DFT results

At the LAK level, Mg2IrCu3 (space group R-3m) shows a formation energy of -0.21 eV/atom. According to PBEsol, LiThNTe (space group R-3m) has a mean electron effective mass of 0.46 m_e. According to r2SCAN, rhombohedral germanium telluride (uniaxial strain ∥ [11-20]: +3%, transverse dimensions constant) has an energy relative to the unstrained cell of 6.554 meV/atom and a uniaxial stress, positive in tension of 2.560 GPa. According to PBEsol, Au2ZnSiS4 (space group Pmn21) (ε_biax = -3.6% in the (001) plane) has a calculated smallest direct gap of 0.897 eV. According to WC, SrTaNO2 (space group P4mm) has a volume of 13.3 Å³/atom. According to PET-OMat-S (machine-learned potential), Ga3AlN2P2 (space group R3m) has an elastic constant C44 of 54.78 GPa, a Poisson's ratio (Hill average) of 0.259, a Vickers hardness (empirical estimate) of 8.591 GPa, a longitudinal speed of sound in a polycrystal of 6.434 km/s, a transverse speed of sound in a polycrystal of 3.671 km/s and an elastic Debye temperature of 481.7 K. According to rSCAN, cubic calcium fluoride (in the CdF2 lattice) has a calculated smallest direct gap of 8.335 eV. In the lab, unstrained CaF2 (Fm-3m) shows a smallest direct gap of 12.1 eV (far-UV reflectance). According to PBEsol, Al5PAs2Sb2 (space group R3m) has an elastic constant C13 of 34.97 GPa, an elastic constant C33 of 129.1 GPa, an elastic constant C44 of 30.54 GPa, a Poisson's ratio (Hill average) of 0.271, a Vickers hardness (empirical estimate) of 5.297 GPa and a longitudinal speed of sound in a polycrystal of 5.453 km/s. According to PBEsol, W2Cu3Zn (space group P4/mmm) has a density of states within about 0.2 eV of the Fermi level of 0.571 states/eV per atom, a Drude plasma energy (mean over directions) of 6.125 eV, a Drude plasma energy (in the basal plane) of 6.944 eV, a Drude plasma energy (along c) of 4.012 eV and a resistivity times mean free path, ρλ (in the basal plane) of 7.017 10⁻¹⁶ Ω m². At the PBEsol level, ordered Cd0.5Zn0.5S (space group P3m1) shows a volume of 21.9 Å³/atom. At the LDA level, Cu3TaS4 (space group P-43m) shows a formation energy of -0.63 eV/atom. According to PBEsol, bismuth scandate (space group R3c) (remark: without LO-TO splitting) has a highest zone-center phonon frequency of 650 cm-1. According to r2SCAN, HfW2NbSi4 (space group Pmm2) has a density of states within about 0.2 eV of the Fermi level of 0.484 states/eV per atom. According to r2SCAN, Be3Zn3S5Se (space group P3m1) (ε_biax = -2% in the (0001) plane) has a lowest optical phonon at the zone centre (negative if imaginary) of 47.40 cm⁻¹, a mean electronic relative permittivity of 5.385, a long-wavelength refractive index (mean over directions) of 2.321 and a birefringence (extraordinary less ordinary index) of 0.060. According to r2SCAN-L, Hf2PdSi2 (space group Immm) (at 3 GPa) has a volume of 16.2 Å³/atom. At the SevenNet-l3i5 (machine-learned potential) level, FeCo2Sb (space group I4/mmm) (remark: without LO-TO splitting) shows a highest zone-center phonon frequency of 190 cm-1. According to PBEsol, indium antimonide (-2% [110] uniaxial strain) has a lowest optical phonon at the zone centre (negative if imaginary) of 174.4 cm⁻¹, a mean lattice thermal conductivity at 300 K of 13.50 W/(m K) and a mean lattice thermal conductivity at 300 K with a single isotope of each element of 13.59 W/(m K). In the lab, unstrained InSb (zincblende, F-43m) shows a thermal conductivity of 18 W/(m K) (298 K). According to r2SCAN, Rb2HfCl2Br4 (space group C2/m) (remark: doubtful) has a mean electron effective mass of 1.56 m_e. According to MACE-MPA-0+D3(BJ) (machine-learned potential), AlCl2I (space group C2/m) has a lowest optical phonon at the zone centre (negative if imaginary) of 37.65 cm⁻¹. At the PET-OMat-S (machine-learned potential) level, Sc3Ru2Al (space group P4/mmm) shows an elastic constant C44 of 49.26 GPa, a Poisson's ratio (Hill average) of 0.301, a longitudinal speed of sound in a polycrystal of 5.522 km/s, a transverse speed of sound in a polycrystal of 2.944 km/s and an elastic Debye temperature of 376.4 K. According to BEEF-vdW, ScCuAg (space group I4mm) has a volume of 17.5 Å³/atom. According to r2SCAN, ZrZn6 (space group Fm-3m) (remark: doubtful) has a density of states within about 0.2 eV of the Fermi level of 0.722 states/eV per atom. At the PBEsol level, GdSiO (space group C2/m) shows a lattice constant a of 6.573 Å, a lattice constant b of 3.799 Å, a lattice constant c of 8.620 Å, a density of 6.424 g/cm³, a mean distance to the nearest neighbour of 2.306 Å and a β of the conventional cell of 104.7 °. At the PET-MAD-S 1.6 (machine-learned potential) level, Ra3SrCa2Se3Te3 (space group Cm) shows a transverse speed of sound in a polycrystal of 1.820 km/s and an elastic Debye temperature of 181.2 K.